Calculated properties

At the DFT-HSE06 level, monoclinic AgAuN₂O₆ (P2) (4 GPa) shows a calculated E_g (direct) of 2.334 eV. At the DFT-PBEsol level, MgSiN2 (Cm) shows a bulk modulus K of 178 GPa. Experiment gives MgSiN2 (Pna21) a bulk modulus of 184 GPa (powder).